Computed values

## monoclinic zinc metasilicate in #12, (100)-oriented surface, 5.9 Å film
HSE06@PBE results
calculated band gap: 4.39 eV

## rocksalt lead selenide in #225
HSE03 results
calculated band gap: 0.56 eV
lab value: band gap = 0.28 eV (cubic)

## orthorhombic PtNiSi$_{2}$ in #26, (010)-oriented surface, 11.6 Å film
r2SCAN results
calculated band gap: 0.00 eV

## orthorhombic Ga$_{2}$AlPAs$_{2}$ in #44
HSE06@PBE results
calculated band gap: 1.83 eV

## MgZnO2, (11-20) film, about 8 Å thick ({110} on the underlying cubic axes), with Ni for the outermost Mg
PBE results
calculated band gap: 0.31 eV

## zincblende aluminum arsenide in #216, (110)-oriented surface, 10.1 Å film
vdW-DF-C09 results
calculated band gap: 0.83 eV
lab value: bulk AlAs (F-43m): band gap = 2.16 eV

## tetragonal SnSiO$_{4}$ in #113
HSE06+D3(BJ)-ATM results
calculated band gap: 3.59 eV

## PdAsSe, (110) film, about 9 Å thick, with S for the outermost Se
r2SCAN results
calculated band gap: 0.00 eV

## SrZrO3 in Pnma, (100) surface, 8.7 Å film
r2SCAN results
calculated band gap: 4.11 eV

## monoclinic WMoTe$_{4}$ in #8, two-dimensional structure, 1 layer
HSE06@PBE results
calculated band gap: 1.64 eV

## cubic cuprous oxide in #224, (111)-oriented surface, 9.8 Å film
HSEsol results
calculated band gap: 1.92 eV
lab value: bulk Cu2O (cuprite, Pn-3m): band gap = 2.06 eV

## rhombohedral strontium subnitride in #166, (11$\bar{2}$0)-oriented surface, 7.6 Å film
PBE results
remark: doubtful: the gap is so narrow that the bands may be crossed or inverted
calculated band gap: 0.13 eV

## L10 MnGa in #123, (110)-oriented surface, 7.7 Å film
r2SCAN results
calculated band gap: 0.00 eV

## trigonal InGaSbAs in #156, (11$\bar{2}$0)-oriented surface, 8.6 Å film
LDA results
calculated band gap: 0.96 eV

## titanium dioxide(B) in #12, (001)-oriented surface, 12.5 Å film
r²SCAN+rVV10 results
calculated band gap: 3.01 eV
lab value: TiO2 (TiO2 (B), C2/m): band gap = 3.0 eV (n-type)

## cubic MgNi$_{2}$Ga in #225, (110)-oriented surface, 8.3 Å film
LDA results
calculated band gap: 0.00 eV

## ilmenite-type zinc metastannate in #148
PBEsol results
calculated band gap: 1.22 eV
lab value: optical gap = 3.7 eV (at an unstated temperature, by optical absorption)

## BN in F-43m, (110) surface, 6.4 Å film
PBE results
calculated band gap: 2.21 eV
lab value: bulk BN (zincblende, F-43m): band gap = 6.4 eV (300 K)

## zirconia, thin film exposing the (001) face, about 8 Å thick, with Se for the outermost O
HSE06 results
calculated band gap: 1.62 eV

## gallium oxide, thin film exposing the (100) face, about 12 Å thick, with In for the outermost Ga
HSE06 results
calculated band gap: 3.56 eV

## monoclinic Ni$_{3}$Al$_{4}$ in #12
BLYP results
calculated band gap: 0.00 eV

## trigonal ordered In0.25Ga0.25Al0.5N in #156
PBE results
calculated band gap: 1.04 eV

## CuPt-ordered In$_{2}$AsSb in #160, (11$\bar{2}$0)-oriented surface, 11.1 Å film
r2SCAN results
calculated band gap: 0.76 eV
lab value: InAs0.50Sb0.50 (alloy, zinc blende, F-43m): band gap = 0.11 eV (film, 5 K, magneto-infrared transmission)

## orthorhombic Li$_{2}$AgSb in #63, (100)-oriented surface, 8.1 Å film
revPBE+D3(BJ) results
calculated band gap: 0.47 eV

## cubic palladium in #225, (111)-oriented surface, 11.2 Å film
WC results
calculated band gap: 0.00 eV
lab value: bulk Pd (Fm-3m): band gap = 0 eV (a metal, no gap)

## AlCu, (10-10) film, about 7 Å thick ({211} on the underlying cubic axes), with Ru for the outermost Cu
PBE results
calculated band gap: 0.00 eV

## B1 lead sulfide
HSE06 results
calculated band gap: 0.95 eV
lab value: band gap = 0.41 eV (cubic, 298 K)

## monoclinic VNbAs$_{2}$Br$_{2}$ in #8
PBE results
calculated band gap: 0.00 eV

## orthorhombic iron diselenide, (010)-oriented surface, 14.5 Å film
PBEsol results
remark: doubtful: the gap is so narrow that the bands may be crossed or inverted
calculated band gap: 0.02 eV
lab value: bulk FeSe2 (orthorhombic, Pnnm): band gap = 1.0 eV

## monoclinic BiSb$_{3}$Se$_{2}$Te$_{4}$ in #6
PBE+D3 results
calculated band gap: 0.20 eV

## Sn4S3Se5 in Pm, sheet, 1 layer
rev-vdW-DF2 results
calculated band gap: 0.80 eV

## zincblende magnesium selenide, (110)-oriented surface, 4.2 Å film
PBEsol results
calculated band gap: 3.10 eV
lab value: bulk MgSe (zincblende, F-43m): band gap = 4.0 eV